First-principles data

Ba4Sr6PdPt [Pmmm, orthorhombic], 1/1 superlattice by r2SCAN → density 3.737 g/cm³, mean distance to the nearest neighbour 3.489 Å, lattice constant a 4.503 Å, lattice constant b 6.020 Å, lattice constant c 22.56 Å, mean distance from Pd to its 6 nearest neighbours 3.039 Å
Sb3TeS [P2/c, monoclinic], 2/2 superlattice by r2SCAN → density of states within about 0.4 eV of the Fermi level 0.389 states/eV per atom
VRu3 [Pm-3m, cubic] by MACE-MPA-0 (machine-learned potential) → volume 13.8 Å³/atom
Ta4WRu [P4/mmm] by MACE-MPA-0 (machine-learned potential) → bulk modulus 286 GPa
K2CAs2 [C2/m, monoclinic] by PBEsol → hole mass (harmonic mean over directions) 1.021 m_e
HfPtCo2Ni2 [Imm2, orthorhombic], 1/1 superlattice by PBEsol → volume 12.4 Å³/atom
Sr6SeTeS4 [C2] by r2SCAN → hole mass (harmonic mean over directions) 0.567 m_e
ZrTiIr6 [Fm-3m], 1 + 1 superlattice by BEEF-vdW (remark: doubtful: it includes the strain energy of another functional's geometry) → energy of formation -0.70 eV/atom
VPdIr4 [C2/m, monoclinic] by MACE-MPA-0 (machine-learned potential) → energy of formation -0.17 eV/atom
RbCu2Cl2I [P2_1/m, monoclinic] by PBEsol → volume 26.1 Å³/atom
PdRhAl4 [P4/nmm], 2 + 2 superlattice by MACE-MPA-0 (machine-learned potential) → shear modulus (Hill average) 35.06 GPa, Young's modulus (Hill average) 95.12 GPa, Poisson's ratio (Hill average) 0.356, longitudinal speed of sound in a polycrystal 5.531 km/s, transverse speed of sound in a polycrystal 2.612 km/s, elastic Debye temperature 339.8 K
B4 MgS by HSE06 → hole mass (harmonic mean over directions) 0.704 m_e, shear modulus (Hill average) 20.83 GPa, Young's modulus (Hill average) 55.95 GPa, elastic constant C11 90.16 GPa, elastic constant C12 49.45 GPa, elastic constant C13 42.57 GPa
MnCu2Ag2ZnAl2 [P4mm], 1 + 1 superlattice by MS0 → density of states within about 0.4 eV of the Fermi level 0.308 states/eV per atom, spin polarisation near the Fermi level -20.51 %, largest spin moment on one atom 3.863 μB
MoWV8 [P4/m], 1 + 1 superlattice by EV93 → density of states within about 0.4 eV of the Fermi level 1.356 states/eV per atom
Sc8FeRuCo2 [P2_12_12, orthorhombic], 2/2 superlattice by rVV10 → density of states within about 0.4 eV of the Fermi level 1.096 states/eV per atom
SnGeS2 [P21/c], 2 + 2 superlattice by rev-vdW-DF2 → volume 22.8 Å³/atom
Y2CuInC [P4/mmm] by r2SCAN → density of states within about 0.4 eV of the Fermi level 0.631 states/eV per atom
ordered CaCd0.5Zn0.5SeS [Pm, monoclinic], 2/2 superlattice by r2SCAN → volume 28.3 Å³/atom
ordered Cs0.5K0.5VN2 [F-43m, cubic] by r2SCAN → mean electron mass 0.26 m_e
ordered Cd0.5Hg0.5CN2 [R-3m, rhombohedral], 1/1 superlattice by HSE06 (remark: doubtful) → hole mass (harmonic mean over directions) 0.629 m_e
CuNiZn2Ge [P2/c, monoclinic], 2/2 superlattice by PBEsol → volume 13.8 Å³/atom
Al2SeSBrCl [Pm, monoclinic], 2/2 superlattice by r2SCAN+D3(BJ) → energy of formation -1.36 eV/atom
Fe2Co2PtNi [P6mm, hexagonal], 1/1 superlattice by r2SCAN-L → net moment 1.61 μB/atom
MgZrCo2Ni2 [Imm2, orthorhombic], 1/1 superlattice by HLE17 → density of states within about 0.4 eV of the Fermi level 0.753 states/eV per atom, spin polarisation near the Fermi level -45.09 %, largest spin moment on one atom 1.253 μB
AlAg [P-6m2, hexagonal], 1/1 superlattice by r2SCAN → volume 16.4 Å³/atom; vs lab value: AlAg (R-3m): volume = 17.18 Å³/atom (diffraction)
Cu2AlFeS4 [I-4, tetragonal] by PBEsol → density of states within about 0.4 eV of the Fermi level 0.499 states/eV per atom, spin polarisation near the Fermi level -16.16 %, largest spin moment on one atom 3.221 μB
CsLaS2 [R-3m, rhombohedral] by PBEsol (remark: doubtful) → hole mass (harmonic mean over directions) 0.762 m_e
RuIrNi4Al2C [P4mm, tetragonal], 1/1 superlattice by SCAN+rVV10 → density of states within about 0.4 eV of the Fermi level 0.588 states/eV per atom
Nb2Cr3Co [R-3m, rhombohedral] by MACE-MPA-0 (machine-learned potential) → shear modulus (Hill average) 72.51 GPa, Young's modulus (Hill average) 193.2 GPa, elastic constant C11 290.9 GPa, elastic constant C12 150.3 GPa, elastic constant C13 136.4 GPa, elastic constant C33 298.5 GPa
Fe2PtPdSiGe [P4mm], 1 + 1 superlattice by WC → calculated band gap 0.00 eV
NbAlCo4 [F-43m], 1 + 1 superlattice by PET-OMat-S (machine-learned potential) → bulk modulus 205 GPa
ordered NaCuBr0.5Cl0.5I [P3m1, trigonal], 2/2 superlattice by PET-OMat-S (machine-learned potential) → energy of formation -0.96 eV/atom